Calculated properties

Pb2TiSnO6 (Fm-3m), +2% uniaxial strain along [110] | DFT-PBE | calculated band gap 2.5 eV
MgZnSe2 (Cm), +1.2% uniaxial strain along [001] | HSE06@PBE | calculated band gap 2.8 eV
Ti2GeO6 (C222) | DFT (r2SCAN) | calculated band gap 4.2 eV
Al5GaSb6 (P31m) | PBE0@PBE | calculated band gap 1.9 eV
Nb6InPb (Pm-3), (001) in-plane biaxial strain of +3% | DFT-PBEsol | calculated band gap 0.0 eV
cubic perovskite BaTiO3 | hybrid DFT (HSE06) | calculated band gap 3.1 eV; vs experiment: band gap = 3.41 eV (thermal gap from high-temperature equilibrium conductivity (above 600 C), conductivity minimum vs PO2)
YTaO4 (P-4m2), at 4.5 GPa | HSE06@PBE | calculated band gap 4.3 eV; vs experiment: YTaO4 (P2/c): optical gap = 5.1 eV (at an unstated temperature, from absorption and luminescence, on a powder)
Ti5Al2C3 (R-3m), -3% biaxial strain in the (0001) plane | revTPSS | calculated band gap 0.0 eV
HfTiS4 (P-3m1), (0001) in-plane biaxial strain of +2% | GW (G₀W₀@PBE) | calculated band gap 1.0 eV
ZnCdGa4O8 (F-43m) | DFT (r2SCAN) | calculated band gap 2.6 eV
HfSSe (P3m1), -1% biaxial strain in the (0001) plane | GW (G₀W₀@PBE) | calculated band gap 1.1 eV
Au2ClBr (P3m1) | hybrid DFT (HSE06) | calculated band gap 1.1 eV
Hf4ZrN5 (R-3m), -1.5% biaxial strain in the (0001) plane | revTPSS | calculated band gap 0.0 eV
AlN (P-6m2) | hybrid DFT (HSE06) | calculated band gap 2.9 eV; vs experiment: AlN (P63mc): band gap = 6.02 eV
LuBiAl2O6 (R3) | HSE06@PBE | calculated band gap 4.3 eV
1T-NbTe2 (P-3m1) | SCAN | calculated band gap 0.0 eV; vs experiment: NbTe2 (C2/m): band gap = 0 eV (a metal, no gap)
In3GaN3As (Pm), uniaxial ε_[100] = -3.6%, ε⊥ = 0 | DFT (LDA) | calculated band gap 0.0 eV
BiSbTe3 (C2) | WC | calculated band gap 0.0 eV
cubic ZrO2, at 2 GPa | HSE06@PBE | calculated band gap 5.4 eV; vs experiment: ZrO2 (cubic fluorite, Fm-3m) at ambient pressure: band gap = 5.8 eV (indirect)
SrTiO3 (P4mm) | GW (G₀W₀@PBE) | calculated band gap 3.3 eV; vs experiment: SrTiO3 (Pm-3m): band gap = 3.2 eV (powder, photoelectrochemical photocurrent spectrum)
Hf3ZrSe8, sheet, +1.5% biaxial strain in its plane | PBE0@PBE | calculated band gap 2.3 eV
Na3Cl2F (I4/mmm) | GW (G₀W₀@PBE) | calculated band gap 8.2 eV
Sn2S3Se (P3m1), (11-20) in-plane biaxial strain of -1.5% | PBE+D3(BJ) | calculated band gap 0.4 eV
NbSSe (R3m), cell parameters taken from MoSSe | DFT (r2SCAN) | calculated band gap 0.0 eV
Cr4GaAlC2 (P-6m2) | optB88-vdW | calculated band gap 0.0 eV
Ge2ZrTiO6 (Pmm2) | DFT-PBE | calculated band gap 1.5 eV
TaNb3As2P2 (Cm), -1.6% [010] uniaxial strain | hybrid DFT (HSE06) | calculated band gap 0.0 eV
LiBiO3 (R-3c), +1% biaxial strain in the (0001) plane | BLYP | calculated band gap 0.5 eV; vs experiment: unstrained LiBiO3 (Pccn): band gap = 1.63 eV
GeSi3O8 (C2/m), (100) in-plane biaxial strain of -3% | PBE0@PBE | calculated band gap 7.0 eV
Hf3Se5Te (P3m1) | r²SCAN+rVV10 | calculated band gap 0.0 eV
Cs4InVP4 (I222), +6.75% shear strain between [010] and [100] | DFT-PBE | calculated band gap 0.2 eV
Sn2ScTaO6 (Fm-3m), at 10 GPa | hybrid DFT (HSE06) | calculated band gap 2.7 eV